Calculated properties

* tetragonal PbTiO₃ (P4mm, no. 99), under uniaxial strain of +2.4% in the [001] direction: SevenNet-l3i5 (machine-learned potential) volume 14 Å³ per atom; vs measured: unstrained PbTiO3 (P4mm): volume = 12.68 Å³/atom (298 K, diffraction)
* TiTa₂NbC₄ (titanium tantalum niobium carbide) (R3m, no. 160), (0001) in-plane biaxial strain of -1%: DFT-PBEsol density of states within about 0.2 eV of the Fermi level 0.305 states/eV per atom, energy relative to the unstrained cell 4.355 meV/atom, mean in-plane stress, positive in tension -6.536 GPa
* K4PbO4 (P-1): DFT-r2SCAN lattice constant a 6.585 Å, lattice constant b 6.593 Å, lattice constant c 9.898 Å, density 3.778 g/cm³, mean distance to the nearest neighbour 2.346 Å, shortest distance from O to its first shell of neighbours 2.075 Å; vs measured: a = 6.586, b = 6.584, c = 9.866 Å (diffraction, on the paper's own axes)
* Be1 Ge1 S3 (R3m, no. 160), (0001) in-plane biaxial strain of -2.4%: PBE+D3(BJ) computed smallest direct gap 1.136 eV
* As1 In3 P2 (P3̄m1, no. 164): DFT-r2SCAN density of states within about 0.2 eV of the Fermi level 0.449 states/eV per atom
* In₂GaN₃ (indium gallium nitride) (Cm, no. 8), (010) in-plane biaxial strain of -1.5%: DFT-PBEsol (remark: doubtful: the gap is so narrow that the bands may be inverted) electron effective mass 0.04 electron masses
* ordered Sn₀.₅Si₀.₅C (P3m1, no. 156): GLLB-SC hole mass (harmonic mean over directions) 0.455 m_e
* 2H-WSe2 (P63/mmc), +0.75% biaxial strain in the (0001) plane: rev-vdW-DF2 volume 21 Å³ per atom; vs measured: unstrained WSe2 (P63/mmc): volume = 20.15 Å³/atom (diffraction)